First-principles data

Measurements on Au3Sb4Y3 (I-43d) find a volume of 23.66 Å³/atom (diffraction). Within PBEsol, Au3Sb4Y3 (space group I-43d) (compare: elements) is found to have a PBEsol equilibrium volume of 23.53 Å³/atom and a PBEsol formation energy of -0.885 eV atom⁻¹. Experiment gives Br4K2Pt (P4/mmm) a formation enthalpy of -923.4 kJ/mol, or -1.367 eV/atom. Br4K2Pt (space group P4/mmm) (compare: mixture) was studied in PBEsol, where its PBEsol equilibrium volume equals 33.11 Å³/atom and its PBEsol formation energy equals -1.109 eV atom⁻¹. Within PBEsol, H3La2Se (space group P-3m1) (compare: mixture) is found to have a PBEsol equilibrium volume of 16.01 Å³/atom and a PBEsol formation energy of -1.084 eV atom⁻¹. Within PBEsol, Bi3F5O4Th (space group P2_1/m) (compare: mixture) is found to have a PBEsol equilibrium volume of 15.14 Å³/atom and a PBEsol formation energy of -2.502 eV atom⁻¹. CoRb2S3 (space group C2/m) (compare: mixture) was studied in PBEsol, where its PBEsol equilibrium volume equals 27.93 Å³/atom, its PBEsol formation energy equals -0.688 eV atom⁻¹ and its PBEsol max. site moment equals 1.84 Bohr magnetons. Within PBEsol, HfIrSi (space group P-62m) (compare: structure) is found to have a PBEsol equilibrium volume of 15.44 Å³/atom and a PBEsol formation energy of -1.100 eV atom⁻¹. Sr2RuN2 (space group I4/mmm) (compare: mixture) was studied in PBEsol, where its PBEsol equilibrium volume equals 18.59 Å³/atom and its PBEsol formation energy equals -0.505 eV atom⁻¹. As measured, WTe2 (Pmn21) has a formation enthalpy of -38 kJ/mol (single crystal, 298.15 K, fluorine combustion calorimetry). WTe2 (space group R-3m) (compare: structure) was studied in PBEsol, where its PBEsol equilibrium volume equals 25.53 Å³/atom and its PBEsol formation energy equals -0.081 eV atom⁻¹. Within PBEsol, LaPrN2 (space group P3m1) (compare: mixture) (remark: 4f levels left out) is found to have a PBEsol equilibrium volume of 20.78 Å³/atom and a PBEsol formation energy of -1.306 eV atom⁻¹. Experiment gives LiCu2Si (Fm-3m) a volume of 12.04 Å³/atom (diffraction). LiCu2Si (space group Fm-3m) (compare: elements) was studied in PBEsol, where its PBEsol equilibrium volume equals 11.45 Å³/atom and its PBEsol formation energy equals -0.252 eV atom⁻¹. LiO4ScZr (space group Pmc2_1) (compare: mixture) was studied in PBEsol, where its PBEsol equilibrium volume equals 11.77 Å³/atom and its PBEsol formation energy equals -3.221 eV atom⁻¹. Within PBEsol, CuPSiZr (space group P4/nmm) (compare: mixture) is found to have a PBEsol equilibrium volume of 14.81 Å³/atom and a PBEsol formation energy of -0.820 eV atom⁻¹. In the lab, TiN (Fm-3m) shows a volume of 9.49 Å³/atom (diffraction) and a formation enthalpy of -336 kJ/mol (NaCl type, 298 K). rock-salt TiN (space group Fm-3m) (compare: elements) was studied in PBEsol, where its PBEsol equilibrium volume equals 9.29 Å³/atom and its PBEsol formation energy equals -1.920 eV atom⁻¹. Experimentally, PbZrO3 (Pbam) has a volume of 14.25 Å³/atom (300 K, diffraction). PbZrO3 (space group R3c) (compare: mixture) was studied in PBEsol, where its PBEsol equilibrium volume equals 14.22 Å³/atom and its PBEsol formation energy equals -2.531 eV atom⁻¹. CN2Ta2 (space group P-3m1) (compare: mixture) was studied in PBEsol, where its PBEsol equilibrium volume equals 13.02 Å³/atom and its PBEsol formation energy equals -0.687 eV atom⁻¹. Within PBEsol, Cu2O4Zn (space group Fd-3m) (compare: mixture) is found to have a PBEsol equilibrium volume of 10.10 Å³/atom, a PBEsol formation energy of -0.721 eV atom⁻¹ and a PBEsol max. site moment of 0.86 Bohr magnetons.